monoclinic Sr3CaHg8 [Cm] was studied in r²SCAN, where its average volume per atom equals 27.7 A^3/atom.
orthorhombic PbSi3CGe3 [Pmm2] was studied in HSE, where its average volume per atom equals 20.2 A^3/atom.
orthorhombic SrAlGaSe4 [Ama2] was studied in MACE-MPA-0 (machine-learned potential), where its average volume per atom equals 27.7 A^3/atom.
Rh3Sn [P63/mmc] was studied in r²SCAN, where its average volume per atom equals 15.1 A^3/atom.
tetragonal Hf3Si2 [P4/mbm] (-1% isotropic strain within the (110) plane) was studied in AM05, where its average volume per atom equals 17.3 A^3/atom.
Within PET-OMAD-S (machine-learned potential), infinite-layer CaCuO2 (+1% isotropic strain within the (100) plane) is found to have an average volume per atom of 11.6 A^3/atom.
monoclinic CuAlSeS [Pm] was studied in r²SCAN, where its average volume per atom equals 25.0 A^3/atom.
Cd5SSe2Te2 [R3m] was studied in GGA-PBEsol, where its average volume per atom equals 23.6 A^3/atom.
Within r²SCAN, monoclinic BaPO3 [C2/m] is found to have an average volume per atom of 13.6 A^3/atom.
Within SevenNet-l3i5 (machine-learned potential), cubic Mn4Rh4BiSb3 [P-43m] is found to have an average volume per atom of 19.4 A^3/atom.
Within r2SCAN+SOC, cubic V2WRu [Fm-3m] (at a pressure of 3 GPa) is found to have an average volume per atom of 13.7 A^3/atom.
Within MACE-MPA-0 (machine-learned potential), hexagonal MoCu2 [P6/mmm] is found to have an average volume per atom of 13.0 A^3/atom.
Pt2CoIn [P4/mmm] was studied in GGA-PBEsol, where its average volume per atom equals 15.0 A^3/atom.
Ba2ZrGeO6 [Fm-3m] was studied in PET-OMat-S (machine-learned potential), where its average volume per atom equals 13.7 A^3/atom.
Within PET-OMAD-S (machine-learned potential), tetragonal Si7C [P-4m2] (-0.8% isotropic strain within the (110) plane) is found to have an average volume per atom of 17.1 A^3/atom.
Within r2SCAN+D3(BJ)-ATM, orthorhombic Ca2PtO4 [Cmmm] is found to have an average volume per atom of 14.3 A^3/atom.
Within r²SCAN, tetragonal Na2K2SSe [P4mm] is found to have an average volume per atom of 29.0 A^3/atom.
tetragonal ZrAl2Si [I-4m2] was studied in MACE-MPA-0 (machine-learned potential), where its average volume per atom equals 16.4 A^3/atom.
orthorhombic GaAl4P5 [Imm2] was studied in PET-MAD-S 1.6 (machine-learned potential), where its average volume per atom equals 20.5 A^3/atom.
Within HSE12s, tetragonal Zr3Cu2 [I4/mmm] is found to have an average volume per atom of 18.8 A^3/atom.
Within r²SCAN, In4Al2NSbAs4 [Pm] (+0.5% uniaxial strain along [100]) is found to have an average volume per atom of 25.1 A^3/atom.
Within HSE, Rh2Cu3 [C2/m] is found to have an average volume per atom of 12.8 A^3/atom.
4H-silicon carbide [P63mc] (at a pressure of 5 GPa) was studied in GGA-PBEsol, where its average volume per atom equals 10.1 A^3/atom. Experiment gives SiC (R3m) at ambient pressure a volume of 10.34 Å³/atom (diffraction).
In3Al2P2As3 [R3m] was studied in optB88-vdW, where its average volume per atom equals 26.0 A^3/atom.